Computed values

Formula; Symmetry; Case; Method; Remark; Result; observed
LaTiGe; P4/nmm; -; r2SCAN; doubtful: it includes the strain energy of another functional's geometry; E_form -0.7 eV/atom; -
Ga2AlN3; P3m1; ε_[11-20] = +1.5%, uniaxial; LDA; -; m_e* 0.22 mₑ; -
gamma-SnF2; P41212; -; r2SCAN; -; theoretical energy gap 3.6 eV; -
TiNi4Al; F-43m; under biaxial strain of -1.6% in the (001) plane; MEAM (force field); -; "total energy per atom referenced to zero strain 4.570 meV per atom; average in-plane normal stress (+ tensile, − compressive) -3.825 GPa"; -
Y6AlGaN8; C2/m; -; SevenNet-l3i5 (machine-learned potential); without LO-TO splitting; highest phonon wavenumber at q = 0 (without LO–TO splitting) 587 1/cm; -
diamond (C); -; at 3 gigapascals; HSE06@PBE; -; theoretical energy gap 5.3 eV; C (diamond, Fd-3m) at ambient pressure: band gap = 5.48 eV (298 K)
L10 NiFe; P4/mmm; +1.6% uniaxial strain along [001], other dimensions held; PBE; -; net magnetic moment μ 1.6 Bohr magnetons per atom; unstrained Fe0.5Ni0.5 (alloy, Fm-3m): saturation moment per atom = 1.69 μB (experimental value quoted from Swartzendruber et al.)
HfSSe; -; two-dimensional crystal; r2SCAN; doubtful; conduction band minimum below the vacuum level 4.9 eV; -
Ge2ZrSiO6; P4/mmm; -; SevenNet-0 (machine-learned potential); -; min. optical phonon freq. at Γ (imag. as negative) -366.9 1/cm; -
CuMn2S4; Fd-3m; at 1.5 gigapascals; PBEsol; -; net magnetic moment μ 0.7 Bohr magnetons per atom; -
AgGaSSe; Amm2; -; PBE+D3(BJ); -; "crystal density 5.944 g/cm^3; average nearest-neighbor distance 2.468 Å; unit-cell parameter a 3.591 Å; unit-cell parameter b 3.565 Å; c lattice constant 12.60 Å; ⟨d⟩ from the Ag site to its 4 NNs 2.545 Å"; -
Ti4ZnPbC2; P-6m2; -3% uniaxial strain along [11-20]; PBE; -; cell volume per atom 15 A^3/atom; -
GeSb2SeTe3; -; two-dimensional crystal; PBEsol; doubtful; E_vac − E_VBM 5.0 eV; -
InB2N3; P3m1; -2.4% uniaxial strain along [0001]; PBEsol; doubtful: the gap is so narrow that the bands may be inverted; m_e* 0.38 mₑ; -
CoPtCu; P3m1; under biaxial strain of +0.8% in the (0001) plane; PBEsol; -; net magnetic moment μ 0.6 Bohr magnetons per atom; -
BaNiS2; P4/nmm; ε_[110] = +1%, uniaxial; vdW-DF2; -; cell volume per atom 24 A^3/atom; unstrained BaNiS2 (P4/nmm): volume = 21.82 Å³/atom (diffraction)
BaCaRu2O6; Imm2; -; MACE-MPA-0 (machine-learned potential); -; min. optical phonon freq. at Γ (imag. as negative) -82.02 1/cm; -
10H-SiC; P3m1; ε_[1-100] = +2%, uniaxial; GFN1-xTB (tight binding); -; m_e* 0.61 mₑ; unstrained SiC (phase not stated): electron mass = 0.6 m_e (mean value)
ordered Sc0.25In0.75N; Pm-3m; ε_[111] = +1.2%, uniaxial; PET-MAD-S 1.6 (machine-learned potential); -; "total energy per atom referenced to zero strain 1.745 meV per atom; longitudinal stress in uniaxial tension (+) or compression (−) 3.844 GPa"; -
double perovskite Sr2InTaO6; -; -; MACE-MPA-0 (machine-learned potential); -; ΔE relative to C2/m -5.78 meV per atom; -
Cs2SrV4O12; P4/mmm; -; PBE; -; cell volume per atom 19 A^3/atom; volume = 18.40 Å³/atom (diffraction)
FeNiO2; C2/m; ε_[010] = +0.5%, uniaxial; LDA; -; largest atomic spin magnetic moment 3.162 Bohr magnetons; -
In3Al3N4As2; P3m1; under biaxial strain of -1.5% in the (0001) plane; PBEsol; -; "D(E) averaged from about 0.4 eV below to about 0.4 eV above E_F 0.082 states/eV per atom; total energy per atom referenced to zero strain 4.618 meV per atom; average in-plane normal stress (+ tensile, − compressive) -2.982 GPa"; -
Pb2TiSnO6; P4/mmm; -; r2SCAN; doubtful: it includes the strain energy of another functional's geometry; E_form -2.0 eV/atom; -